C$_2$H$_8$N$_2$ in P2$_1$/c, at 3 GPa
functional: PET-OMAD-S+D3(BJ) (machine-learned potential)
V/N: 5.6 Å3/atom
observed: C2H8N2 (P21/c) at ambient pressure: volume 7.48 Å³/atom (296 K, diffraction)

PtHfSr$_2$O$_6$ in C2/m, at 10 GPa
functional: vdW-DF2
V/N: 13.2 Å3/atom

ordered Si$_{0.5}$Ge$_{0.3}$Sn$_{0.2}$ in Cm, +0.75% uniaxial strain along [001]
functional: DFT-r2SCAN
E$_{strained}$ − E$_{unstrained}$: 0.556 meV atom⁻¹
axial stress under uniaxial loading (tensile positive): 1.117 GPa

CaB$_2$GeO$_6$ in R$\bar{3}$
functional: DFT-r2SCAN
elastic stiffness constant C$_{33}$: 164.2 GPa
elastic stiffness constant C$_{44}$: 54.49 GPa
Poisson's ratio (Hill): 0.276
longitudinal sound velocity v$_l$ (polycrystalline): 8.003 km/s
transverse elastic wave velocity in the polycrystal: 4.449 km/s
θ$_D$ from the mean sound velocity: 683.5 K

RuCaBaBO$_6$ in F$\bar{4}$3m
functional: DFT-HSE06
remark: not the ground state
V/N: 10.4 Å3/atom

MgS in F$\bar{4}$3m
functional: evGW@r2SCAN
computed band gap E$_g$: 6.06 eV

Bi$_2$CN$_2$O$_2$ in P$\bar{3}$m1, +1.2% biaxial strain in the (10-10) plane
functional: BEEF-vdW
V/N: 16.4 Å3/atom

C$_2$HCl$_5$ in Pnma
functional: r2SCAN+D3(BJ)
longest Cl–X distance (X = first-shell neighbor): 1.777 Å

BaKP in F$\bar{4}$3m, +1.2% biaxial strain in the (110) plane
functional: DFT (LDA)
E$_{strained}$ − E$_{unstrained}$: 1.422 meV atom⁻¹
average in-plane stress (tensile positive): 0.550 GPa

RhGeS in P2$_1$/c
functional: DFT-PBEsol
V/N: 16.1 Å3/atom

Mn$_6$Te$_5$S in R3
functional: DFT (LDA)
remark: doubtful: the gap is so narrow that the bands may be crossed or inverted
computed min. direct gap: 0.403 eV

ScOF in R$\bar{3}$m
functional: DFT-PBEsol
ρ: 4.135 g cm⁻³
average nearest-neighbor distance ⟨d$_{NN}$⟩: 2.150 Å
length of lattice vector a: 3.532 Å
c: 17.84 Å
Sc-site bond length averaged over the 8 nearest neighbours: 2.194 Å